DFT results

InGa2AsSb2 in P3m1 by MACE-MPA-0 (machine-learned potential) -> formation enthalpy -0.15 eV atom⁻¹
TaF4 in I4/mmm, -1% biaxial strain in the (001) plane by HSE06+D3(BJ) -> lowest ω_opt(Γ) (< 0 if imaginary) 93.32 cm^-1
Sb₂AlP₂As in P-3m1 by r2SCAN -> formation enthalpy 0.03 eV atom⁻¹
Ca₂Pb in Fm-3m by HSE06 -> lowest ω_opt(Γ) (< 0 if imaginary) 128.6 cm^-1
FrNiH in Cmcm, with the lattice vectors of FrPdH by r2SCAN -> mean nearest-neighbour distance 2.150 angstrom, mean distance between the nickel site and the 2 closest atoms 1.601 angstrom
α-SnS, under biaxial strain of +2.4% in the (010) plane by HSE06 -> theoretical minimum vertical band gap 1.933 eV; vs measured: unstrained SnS (orthorhombic, Pnma): smallest direct gap = 1.3 eV (bulk)
HfNbZn₆ in P4/mmm by PET-OMat-S (machine-learned potential) -> incompressibility 103 GPa
Sb₅AsP₆ in P31m by HSE06+D3(BJ) -> formation enthalpy 0.18 eV atom⁻¹
zinc-blende SiGe, +2.25% [110] uniaxial strain, lateral dimensions fixed by PBEsol -> E(ε) − E(0) 5.177 meV per atom, longitudinal stress in uniaxial tension (+) or compression (−) 3.504 GPa
Pb₅Sn₃ in R3m by r2SCAN -> volumetric mass density 7.307 g/cm^3, mean nearest-neighbour distance 2.929 angstrom, lattice parameter a 4.815 angstrom, c-axis length 47.26 angstrom, mean distance between the lead site and the 4 closest atoms 2.960 angstrom
cinnabar-type HgTe, sheared by +2.4% between the [11-20] and [0001] axes by PBEsol (remark: without LO-TO splitting) -> maximum zone-center phonon frequency (no LO-TO splitting) 166 cm^-1; vs measured: HgTe (zinc blende, F-43m): highest zone-centre phonon = 116 cm⁻¹ (film, 1.5 K, resonant Raman scattering)
BaCu₂Ga in C2/m by rMS-RPBEl -> theoretical energy gap 0.00 eV
α-Bi2SeO5 in Aem2, +0.8% uniaxial strain along [001] by r²SCAN+D3(BJ) -> mean atomic volume 15.9 Å^3/atom; vs measured: unstrained Bi2SeO5 (Aem2): volume = 15.91 Å³/atom (293 K, diffraction)
In₂AlGaSbAs₃ in Cm by PET-OMat-S (machine-learned potential) -> incompressibility 51 GPa
Mg₆ZnAl in Pm-3 by r²SCAN+D3(BJ) -> formation enthalpy 0.02 eV atom⁻¹
NiCu2Si in I4/mmm by HSE06 -> mean atomic volume 11.4 Å^3/atom
VWRhNi in Pmmm by PBEsol -> lowest ω_opt(Γ) (< 0 if imaginary) 140.2 cm^-1
Al6P5As in C222, +1.6% uniaxial strain along [010] by LAK -> theoretical minimum vertical band gap 2.240 eV
Ba₂Ca₂As₂O in I4/mmm by MACE-MPA-0 (machine-learned potential) -> G_VRH 28.42 GPa, polycrystalline Young's modulus (Hill) 68.72 GPa, C11 83.95 GPa, C12 31.04 GPa, C13 15.67 GPa, C33 67.17 GPa
Mg₃Zn₂S₃Se₂ in R3m by PBEsol -> mean atomic volume 22.5 Å^3/atom
Cs₂CdTe₂ in Ibam by PET-MAD-S 1.6 (machine-learned potential) -> G_VRH 6.02 GPa, polycrystalline Young's modulus (Hill) 15.93 GPa, Poisson's ratio νH in the Hill approximation 0.322, longitudinal acoustic velocity (polycrystalline average) 2.238 km/s, S-wave velocity of the polycrystalline material 1.147 km/s, θD from the mean sound velocity 106.8 K
RhPtNiAl₃ in P3m1 by PBEsol -> lowest ω_opt(Γ) (< 0 if imaginary) 105.2 cm^-1
CdSnS₃ in Pnma by PET-OMAD-S (machine-learned potential) -> formation enthalpy -0.38 eV atom⁻¹
Ir₃Ni in R-3m by PBEsol+DMFT -> max. long-lived d moment (PM state) 0.162 Bohr magnetons, instantaneous d-shell moment (maximum over sites) 1.041 Bohr magnetons, quasiparticle mass enhancement 1.229
Au₂GeSSe₂ in Cmc2₁ by r2SCAN (remark: without LO-TO splitting) -> maximum zone-center phonon frequency (no LO-TO splitting) 384 cm^-1
Ca₃V₂O₈ in C2/m by HSE06 -> theoretical minimum vertical band gap 5.254 eV; vs measured: Ca3V2O8 (R3c): optical gap = 3.5 eV (fundamental absorption boundary, optical absorption)
NbPt₄ in I4/m by HSE06 -> C33 375.4 GPa, C44 119.8 GPa, Poisson's ratio νH in the Hill approximation 0.349, longitudinal acoustic velocity (polycrystalline average) 4.586 km/s, S-wave velocity of the polycrystalline material 2.210 km/s, θD from the mean sound velocity 297.0 K
Bi2H2ClI3 in P3m1 by LDA (remark: without LO-TO splitting) -> maximum zone-center phonon frequency (no LO-TO splitting) 760 cm^-1
CoInSn₄ in P4/mmm by rMS-RPBEl -> formation enthalpy 0.03 eV atom⁻¹
Mg₂AgZn₂Hg in C2/m, under biaxial strain of +0.75% in the (001) plane by PBEsol (remark: without LO-TO splitting) -> maximum zone-center phonon frequency (no LO-TO splitting) 250 cm^-1
Ca₂PI in R-3m by LDA (remark: without LO-TO splitting) -> maximum zone-center phonon frequency (no LO-TO splitting) 264 cm^-1
Al₄PAs₃ in P3m1 by PET-OMat-S (machine-learned potential) -> mean atomic volume 22.8 Å^3/atom